Calculated properties

We ran r2SCAN with independent particles and HSE06's gap, at 589 nm on Zn₂MoO₇Te (space group P2₁) and found that its birefringence at 589 nm, if that lies below the direct gap is 0.030 and its refractive index at 589 nm, if that lies below the direct gap is 2.05.
When CuAcOS (space group Cmme) is calculated with the Bethe-Salpeter equation (on r2SCAN's bands), the binding energy of the lowest singlet exciton by the Bethe-Salpeter equation is 0.228 eV, the height of the first bright exciton above the lowest singlet is 0.000 meV and the separation of the lowest singlet from the first that isn't dark is 0.000 meV.
When SrPdAs (space group P63/mmc) is calculated with DFT (r2SCAN), the phonon-limited resistivity at 300 K is 31.2 μΩ cm.
We ran DFT (PBEsol) on TiCaO₃ (space group R-3) and found that its calculated band gap is 3.72 eV. Experimentally, TiCaO3 (Pnma) has a band gap of 3.51 eV (powder, 295 K, UV-vis).
When WSi2As2P2 (space group R3m) is calculated with r2SCAN+rVV10, the calculated least direct gap is 0.76 eV.
When Li2SiTe3 (space group Cmc21) is calculated with r2SCAN+rVV10 with independent particles and r2SCAN+rVV10's gap, the electronic permittivity by independent particles is 6.78 and the spread of the onset of absorption between polarisations is 0.27 eV.
When Li2MgO2 (space group Pbcn) is calculated with DFT (r2SCAN), the density is 2.45 g/cm³ and the cohesive energy is 4.33 eV/atom.
When Nb₂TiB₄C (space group R-3m) is calculated with DFT (r2SCAN), the energy of formation is -0.86 eV/atom.
When Si₃P₂ (space group P2₁/m) is calculated with DFT (r2SCAN), the calculated band gap is 1.01 eV.
When MoRbO₃ (space group Pm-3m) is calculated with DFT (r2SCAN), the least plasma energy over polarisations is 4.95 eV, the share of sunlight that a flat surface absorbs is 40 %, the plasmonic quality −ε1/ε2 at 633 nm is 1.74, the reflectance at 633 nm is 60 %, the transmittance of daylight through a film 10 nm thick is 97 % and the contrast of the reflectance between polarisations at 633 nm is 0 points.
When Li2TlSn (space group Fm-3m) is calculated with DFT (r2SCAN), the energy of formation is -0.29 eV/atom.
When Ta₂LaLiO₇ (space group I-4m2) is calculated with DFT (r2SCAN), the static permittivity is 36.4.
When SnCdSiSe₄ (space group I-4) is calculated with r2SCAN+rVV10, the energy of formation is -0.50 eV/atom.
When Cu₂YSi₂ (space group I4/mmm) is calculated with DFT (r2SCAN), the width of the hyperbolic range of photon energy is 0.00 eV, the chroma C* is 4, the lightness L* is 75, the redness a* is 4, the yellowness b* is 0.00 and the least plasma energy over polarisations is 5.07 eV.
We ran r2SCAN, for the best-conducting or the mean polarisation on AcPt2 (space group Fd-3m) and found that its energy of the lowest plasmon for the best-conducting or the mean polarisation is 13.02 eV.
When rhombohedral BiI3 (space group R-3) is calculated with an optimally tuned hybrid (PBE-based, with a spin-orbit correction), the calculated excess of the least direct gap over the band gap, by the optimally tuned hybrid is 0.10 eV.
When La4As3Te (space group R-3m) is calculated with DFT (r2SCAN), the spin polarisation of the current, negative for the minority spin is 0.0 %.
When VCuLi₂S₄ (space group P-42m) is calculated with hybrid DFT (HSE06), the calculated least direct gap is 2.64 eV.
When Nb₆K₇SbO₂₁ (space group R-3m) is calculated with DFT (r2SCAN), the density is 4.81 g/cm³, the energy above competing phases is 9 meV/atom and the cohesive energy is 5.68 eV/atom.
When TiNd₃As₅ (space group P6₃/mcm) is calculated with r2SCAN+rVV10, the highest plasma frequency is 5.10 eV and the ratio of the highest to the middle plasma frequency is 2.7.
When RuZr₃CsSb₃ (space group P6₃/m) is calculated with r2SCAN+rVV10, the energy of formation is -0.49 eV/atom.
When Rh₂Sb (space group Fm-3m) is calculated with DFT (r2SCAN), the energy of formation is -0.37 eV/atom.
When AcPO₄ (space group I4₁/a) is calculated with DFT (r2SCAN), the energy of formation is -3.28 eV/atom.
When ScCN₂F (space group Pmmm) is calculated with DFT (r2SCAN), the electronic permittivity is 3.61, the lowest optical vibration at Γ is 161 cm⁻¹ and the highest vibration at Γ, with the longitudinal shift is 2272 cm⁻¹.
When TlCdLa (space group P-62m) is calculated with DFT (r2SCAN), the density is 8.91 g/cm³, the energy above competing phases is 35 meV/atom, the cohesive energy is 2.85 eV/atom and the states at Fermi level is 0.10 per eV per atom.
We ran DFT (r2SCAN) on NaNH₂ (space group C2/c) and found that its energy of formation is -0.40 eV/atom. As measured, NaNH2 (rhombic, Fddd) has a formation enthalpy of -124 kJ/mol (298 K).
When YHS (space group P-6m2) (temperature: 300, bands: hse06, carriers: holes, doping: 19) is calculated with AMSET (r2SCAN's bands fitted to HSE06's, with spin-orbit coupling), the mobility of holes at 300 K by AMSET is 252 cm²/(V s), the mobility of holes at 300 K by AMSET along the second-best axis is 345 cm²/(V s), the share of polar phonons in the pure crystal's scattering of holes at 300 K is 94 %, the rate at which polar phonons scatter holes in the pure crystal at 300 K is 25.0 per ps, the mobility with 10¹⁹ holes per cm³ at 300 K by AMSET is 182 cm²/(V s) and the conductivity with 10¹⁹ holes per cm³ at 300 K by AMSET is 292 S/cm.
We ran r2SCAN+U on Li2CuUO4 (space group I-4m2) and found that its density is 7.38 g/cm³.
We ran optB86b-vdW on ScSbSi₂Te₆ (space group R3) and found that its volume is 31.2 Å³/atom.
When PtBaBr₆ (space group F-43m) is calculated with hybrid DFT (HSE06), the calculated least direct gap is 1.85 eV.
We ran hybrid DFT (HSE06) on Be₄Ba₁₅O₁₂Te₇ (space group P-3m1) and found that its calculated band gap is 2.51 eV.
When Ag₂PdMg₂Ca (space group P-3m1) is calculated with DFT (PBEsol), the volume is 19.0 Å³/atom.